Sn2Sc6Si (P-62m, No. 189)
functional: PET-OMAD-S (machine-learned potential)
elastic stiffness c44: 55.71 GPa
ν_VRH: 0.285
polycrystalline P-wave velocity: 5.182 km/s
aggregate shear-wave velocity VS: 2.843 km/s
Debye temperature (elastic): 338.1 K

Pt3MnLa2As4 (P-4m2, No. 115), neutral missing La atom (v(La)), 30-atom simulation cell
functional: hybrid DFT (HSE06)
remark: not the ground state
average DOS within approximately ±0.4 eV of the Fermi level: 0.233 states/eV per atom
spin polarisation near the Fermi level: 1.10 %
net μ_spin per cell: 13.02 μ_B
highest spin moment of any atom: 4.241 μ_B

Al4Cu3Ag2Ti (Cm, No. 8)
functional: hybrid DFT (HSE06)
average DOS within approximately ±0.2 eV of the Fermi level: 0.366 states/eV per atom

Al4NPAs2 (I-42m, No. 121)
functional: AM05
remark: doubtful
harmonic mean of the directional hole effective masses: 0.361 m0

L12 Ni3Fe (Pm-3m)
functional: N12
average DOS within approximately ±0.4 eV of the Fermi level: 1.007 states/eV per atom
spin polarisation near the Fermi level: -62.54 %
highest spin moment of any atom: 2.741 μ_B
observed: ordered moment = 2.75 μB (for Fe, neutron diffraction)

zincblende BiGa (F-43m, No. 216)
functional: DFT (PBEsol)
average DOS within approximately ±0.4 eV of the Fermi level: 0.118 states/eV per atom

SnY3Te2 (C2/c, No. 15), P incorporated on the Te sublattice (P(Te)) (site 2 of 2), sublattice concentration 1/12
functional: HSE12s
average DOS within approximately ±0.4 eV of the Fermi level: 0.255 states/eV per atom

Hf2S (P63/mmc), Mo substituting for Hf, 1 in 16
functional: hybrid DFT (HSE06)
average DOS within approximately ±0.4 eV of the Fermi level: 0.403 states/eV per atom